First-principles data

At the DFT (r2SCAN) level, orthorhombic CsRbAuP (space group Ama2) shows an a-axis lattice constant of 6.596 Å, a cell length b of 7.626 Å, a lattice parameter c of 10.63 Å, a crystal density of 5.545 g cm⁻³, a ⟨dNN⟩ of 2.977 Å and a mean interatomic distance between phosphorus and its 2 nearest neighbouring atoms of 2.401 Å.

At the SevenNet-0 (machine-learned potential) level, monoclinic MgHg2BeZn2S6 (space group Cm) shows an E_form of -0.7 eV/atom.

At the LDA+SOC level, orthorhombic TiAg (space group Pmma) (+2.4% biaxial strain in the (010) plane, other dimensions held) shows a density of electronic states g(E) within roughly 0.2 eV on either side of the Fermi level of 1.470 states/eV per atom, a largest atomic spin magnetic moment of 0.441 Bohr magnetons and a magnitude of the largest atomic orbital magnetic moment of 0.006 Bohr magnetons.

At the PET-MAD-S 1.6 (machine-learned potential) level, RbSnAs (space group R3m) shows an isotropic shear modulus μ (Hill approximation) of 20.47 GPa, an E_VRH of 49.76 GPa, a C11 of 56.18 GPa, a C12 of 14.71 GPa, a C13 of 15.95 GPa and a C33 of 56.75 GPa.

According to DFT (PBEsol), orthorhombic MgZnTe2 (space group Pmc21) has a cell volume per atom of 31 A^3/atom.

At the hybrid DFT (HSE06) level, orthorhombic Sc2NiSb (space group Amm2) shows a density of electronic states g(E) within roughly 0.2 eV on either side of the Fermi level of 0.385 states/eV per atom, a mean magnitude of the group velocity on the Fermi surface of 4.101 10⁵ m/s, an isotropic shear modulus μ (Hill approximation) of 53.94 GPa, an E_VRH of 136.2 GPa, a Poisson's ratio (Hill) of 0.262 and a longitudinal wave velocity of the polycrystalline aggregate of 5.465 km/s.

At the DFT (PBEsol) level, tetragonal LaNi2P2 (space group I4/mmm) (at 5 GPa) shows a density of electronic states g(E) within roughly 0.2 eV on either side of the Fermi level of 0.358 states/eV per atom, a ħω_p (directional average) of 4.107 eV, a basal-plane Drude plasma energy ħω_p of 3.900 eV, a ħω_p,c of 4.493 eV, a directionally averaged resistivity–mean free path product of 14.74 10⁻¹⁶ Ω m² and a (ρλ)_ab of 16.36 10⁻¹⁶ Ω m².

According to hybrid DFT (HSE06), orthorhombic TaAl (space group Cmcm) (remark: without LO-TO splitting) has a highest-frequency Γ mode without LO–TO splitting of 399 cm⁻¹.

At the hybrid DFT (HSE06) level, tetragonal Zr2TiAu (space group P4/mmm) (+1.6% biaxial strain in the (100) plane) shows a lowest zone-centre optic mode frequency (negative when imaginary) of 85.59 cm⁻¹.

At the hybrid DFT (HSE06) level, VCuSe2 (space group P63mc) (remark: doubtful) shows a me* of 0.53 mₑ.

At the DFT (r2SCAN) level, monoclinic Cd3Zn3S2Te4 (space group Cm) (+1.5% biaxial strain in the (001) plane, other dimensions held) shows a lowest zone-centre optic mode frequency (negative when imaginary) of 26.76 cm⁻¹.

At the DFT-LDA level, tetragonal AgH2N (space group P-421m) shows a lowest zone-centre optic mode frequency (negative when imaginary) of -190.0 cm⁻¹.

According to MACE-MPA-0 (machine-learned potential), Heusler MnCo2Si (space group Fm-3m) (+4.5% biaxial strain in the (110) plane) has an elastic strain energy of 46.51 meV atom⁻¹ and an avg. in-plane stress (+ = tension) of 13.10 GPa.

According to hybrid DFT (HSE06), hexagonal molybdenum ditelluride (at 3 GPa) has a calculated direct band gap of 1.490 eV. When MoTe2 (P63/mmc) at ambient pressure is measured, the smallest direct gap is 1.03 eV (room-temperature photoluminescence).

According to DFT (PBEsol), orthorhombic HfNb3N4 (space group Pmmm) has a density of electronic states g(E) within roughly 0.2 eV on either side of the Fermi level of 0.443 states/eV per atom, an isotropic shear modulus μ (Hill approximation) of 151.7 GPa, an E_VRH of 393.4 GPa, a Poisson's ratio (Hill) of 0.297, a longitudinal wave velocity of the polycrystalline aggregate of 7.258 km/s and a transverse sound velocity vt of the polycrystalline aggregate of 3.903 km/s.

At the DFT (PBEsol) level, orthorhombic PbGe3O8 (space group Cmmm) shows an isotropic shear modulus μ (Hill approximation) of 93.92 GPa, an E_VRH of 243.1 GPa, a Poisson's ratio (Hill) of 0.294, a longitudinal wave velocity of the polycrystalline aggregate of 6.654 km/s and a transverse sound velocity vt of the polycrystalline aggregate of 3.592 km/s.